Calculated properties

GFN1-xTB (tight binding) run on W4S3Se5 in P3m1, -1.2% (0001) biaxial strain (remark: doubtful: it relaxed to a cell whose proportions differ from the given one's by over 8%) finished: elastic strain energy = 3.566 meV atom⁻¹, average of the two in-plane principal stresses (tension taken as positive) = -2.703 GPa
PBEsol on HSE06 bands + SOC run on TiSiC2 in R3m finished: 300 K hole mobility μp, avg. over crystal directions = 50.77 cm²/Vs, hole mobility within the (001) plane at 300 K = 35.63 cm²/Vs, c-axis μp at 300 K = 81.03 cm²/Vs
HSE06 run on L12 Ni3Sn in Pm-3m, +1.5% biaxial strain in the (001) plane finished: calculated band gap = 0.00 eV [measured: unstrained Ni3Sn (P63/mmc): band gap 0 eV (a metal, no gap)]
HSE06 run on CaPtIn5 in P4/mmm finished: D(E) averaged from about 0.2 eV below to about 0.2 eV above EF = 0.301 states/eV per atom
rVV10 run on Ge2MnSe4 in R-3m (remark: without LO-TO splitting) finished: top zone-centre optical mode = 248 cm⁻¹
G0W0+BSE run on pyrite-type magnesium dioxide, -3% (001) biaxial strain finished: lowest direct exciton binding energy = 3.310 eV, energy of the lowest optically active exciton = 7.740 eV, index of refraction at 589 nm (excitons included) = 1.642
evGW0@r²SCAN run on thallium indium telluride (TlInTe2) in I-4m2, at the lattice parameters of CsInTe2 finished: calculated lowest direct band-gap energy E_dir = 1.309 eV
PBEsol run on Cd2SnO4 in Pbam, +2.4% biaxial strain in the (100) plane, other dimensions held finished: elastic strain energy = 13.86 meV atom⁻¹, average of the two in-plane principal stresses (tension taken as positive) = 6.896 GPa